Calculated properties

[G0W0+BSE] In2GaF5 (I4mm): refractive index at λ = 589 nm from the Bethe–Salpeter equation = 1.900
[PET-OMAD-S (machine-learned potential)] Y3Ru2Au (P4/mmm, #123): B0 = 102 GPa
[PET-OMAD-S (machine-learned potential)] silver chloride (P63/mmc, #194): average volume per atom = 20.0 Å³/atom; vs experiment: AgCl (Fm-3m): volume = 21.33 Å³/atom (diffraction)
[TASK] RbBaF3 (R3c, #161) (remark: doubtful): hole effective mass mh* harmonically averaged over directions = 2.858 m_0
[WC] InAlBP3 (Cm, #8), uniaxial strain ε = +2.4% along [010]: average volume per atom = 18.7 Å³/atom
[DFT-PBEsol] Cu2ZrTe3 (C2/m, #12), at 2 GPa: min. optical phonon freq. at Γ (imag. as negative) = 41.76 cm^-1
[rVV10] disodium cyanamide (C2/m, #12) (remark: doubtful: it includes the strain energy of another functional's geometry): formation enthalpy = -0.58 eV atom⁻¹
[r2SCANh] Mg4ZnO5 (I4/mmm), +2.4% biaxial strain in the (001) plane: calculated Eg (direct) = 5.184 eV
[DFT (LDA)] Pb3TeSe8 (R-3m): average volume per atom = 25.9 Å³/atom
[DFT-PBEsol] YLuPSbO8 (I-4m2, #119), using the YLuPAsO8 cell parameters: min. optical phonon freq. at Γ (imag. as negative) = -72.05 cm^-1, direction-averaged optical dielectric constant = 3.744, static refractive index n(0) averaged over directions = 1.935, birefringence Δn (ne − no) = 0.110
[MACE-MPA-0 (machine-learned potential)] VTa3Nb2C6 (P3m1, #156): B0 = 340 GPa
[PET-MAD-S 1.6 (machine-learned potential)] Cd2Zn3O5 (Cm, #8), uniaxial strain ε = +1.2% along [100] (remark: without LO-TO splitting): ω_max(Γ) = 545 cm^-1
[SevenNet-0 (machine-learned potential)] CaLaZnNbO6 (P1, #1): VRH shear modulus G = 43.43 GPa, E_Hill = 117.4 GPa, Voigt-Reuss-Hill Poisson ratio ν_VRH = 0.351, speed of sound (longitudinal, polycrystalline) = 5.830 km s⁻¹, S-wave velocity of the polycrystalline material = 2.791 km s⁻¹, Debye characteristic temperature from elastic data = 398.4 K
[hybrid DFT (HSE06)] Nb2AlMo (P4/mmm, #123): average DOS within approximately ±0.2 eV of the Fermi level = 0.532 states/eV per atom, mean Fermi speed = 3.818 10⁵ m/s
[DFT (r2SCAN)] Ag2SiSe3 (C2/c, #15): average volume per atom = 24.9 Å³/atom
[DFT (r2SCAN)] Mn2C (Pnnm, #58): average DOS within approximately ±0.4 eV of the Fermi level = 0.434 states/eV per atom, spin polarisation of the electronic states near the Fermi level = -16.89 %, frequency of the highest optical mode at Γ in the computed cell = 676.1 cm^-1, largest local magnetic moment (spin contribution) = 2.684 μB